Q: What does Boltzmann equation in r2SCAN give for BiGa<sub>2</sub>AlB<sub>4</sub>O<sub>12</sub> (space group C2, no. 5)?
A: The wave-like tunneling fraction of the lattice thermal conductivity at room temperature from the Boltzmann transport equation with r2SCAN is 7.54 %, the lattice thermal conductivity anisotropy ratio κ<sub>max</sub>/κ<sub>min</sub> at room temperature (BTE, r2SCAN) is 1.02, the lowest directional κ<sub>L</sub> at room temperature (r2SCAN, phonon BTE) is 6.20 W m-1 K-1, the mean ratio of phonon line width to phonon frequency at room temperature (DFT-BTE, r2SCAN) is 1.47 % and the r2SCAN direction-averaged lattice thermal conductivity κ<sub>L</sub> at room temperature is 6.28 W m-1 K-1.

Q: What does Boltzmann equation in r2SCAN+U+rVV10 give for calcite-type VBO<sub>3</sub> (remark: without scattering by spins)?
A: The r2SCAN+U BTE phonon thermal conductivity κ<sub>ph</sub> in the direction of poorest heat conduction at room temperature is 33.17 W m-1 K-1, the lattice thermal conductivity anisotropy κ<sub>max</sub>/κ<sub>min</sub> at room temperature (r2SCAN+U, BTE) is 1.04, the Tr(κ<sub>ph</sub>)/3 at room temperature from the phonon Boltzmann equation at the r2SCAN+U level is 33.99 W m-1 K-1 and the average lattice thermal conductivity at room temperature for a grain size of 50 nm (r2SCAN+U+rVV10) is 16.90 W m-1 K-1.

Task: estimate the HSE06 result for Al<sub>2</sub>GeTe (space group I-42d, no. 122).
Answer: calculated direct gap E<sub>g</sub>^dir 1.63 eV and calculated band gap including spin-orbit coupling 1.47 eV

Task: estimate the r2SCAN result for A15 Nb3Si (space group Pm-3n).
Answer: mean atomic volume 16.6 Å^3/atom
When Nb3Si (Pm-3m) is measured, the volume is 18.79 Å³/atom (diffraction).

Task: estimate the r2SCAN result for rock salt BaSe.
Answer: inverse absorption coefficient α⁻¹ at 30.4 nm from time-dependent density functional theory 98.1 nm, inverse absorption coefficient α⁻¹ at 58.4 nm from time-dependent density functional theory 9.0 nm, TD-DFT reflectivity R at λ = 30.4 nm 0.37 % and TD-DFT reflectivity R at λ = 58.4 nm 8.7 %

Task: estimate the r2SCAN result for TiZrPb<sub>2</sub>O<sub>6</sub> (space group P4mm, no. 99).
Answer: G-modulus 47 GPa and elastic modulus (E) 123 GPa
Experimentally, PbZr0.5Ti0.5O3 (alloy) has a shear modulus of 30 GPa (ceramic, sample possibly porous).

Task: estimate the r2SCAN+rVV10, with independent particles result for Sc<sub>3</sub>BiTe<sub>2</sub> (space group R-3m, no. 166).
Answer: film extinction coefficient at 193 nm 2.07 and film refractive index at 193 nm 1.78

Task: estimate the r2SCAN result for Nb<sub>3</sub>LaSr<sub>3</sub>O<sub>12</sub> (space group R3, no. 146).
Answer: electronic contribution to the dielectric constant from r2SCAN 4.54

Q: What does Boltzmann equation in r2SCAN, with Mn's mass set to 24.3 give for MnMg<sub>2</sub>F<sub>6</sub> (space group P4<sub>2</sub>/mnm, no. 136) (temperature: 300, mass of: Mn, mass: 24.3)?
A: The mean fractional linewidth ⟨Γ/ω⟩ at room temperature from the phonon BTE (r2SCAN, one element assigned a different mass) is 1.80 %, the share of κ<sub>lat</sub> due to interband phonon tunnelling at room temperature (r2SCAN, Boltzmann equation, mass substitution on one element) is 8.74 %, the r2SCAN BTE 4ph share of heat-carrying phonon scattering at room temperature with mass substitution on one element is 9.8 % and the κ-weighted median phonon MFP at room temperature with mass substitution on one element (Boltzmann transport, r2SCAN meta-GGA) is 14.3 nm.

Q: What does Boltzmann equation in r2SCAN give for SnLuSbO<sub>6</sub> (space group P312, no. 149)?
A: The wave-like tunneling fraction of the lattice thermal conductivity at room temperature from the Boltzmann transport equation with r2SCAN is 1.00 %, the lattice thermal conductivity anisotropy ratio κ<sub>max</sub>/κ<sub>min</sub> at room temperature (BTE, r2SCAN) is 1.19, the smallest principal value of the lattice thermal conductivity tensor at room temperature calculated with the r²SCAN functional is 12.85 W m-1 K-1, the mean ratio of phonon line width to phonon frequency at room temperature (DFT-BTE, r2SCAN) is 0.80 % and the κ<sub>l</sub>,avg (300 K, phonon BTE, r2SCAN) is 14.51 W m-1 K-1.

Q: What does r2SCAN, of the electrons alone, at long wavelengths give for tetragonal Y<sub>2</sub>Ge<sub>2</sub>O<sub>7</sub>?
A: The birefringence δ is 0.013 and the real part of the refractive index is 1.870.
Measurements on it find a refractive index of 1.84.

Q: What does r2SCAN give for ScLaNaSbO<sub>6</sub> (space group Pc, no. 7)?
A: The κ<sub>L</sub> along the highest-κ direction at room temperature (r2SCAN, BTE) is 3.66 W m-1 K-1.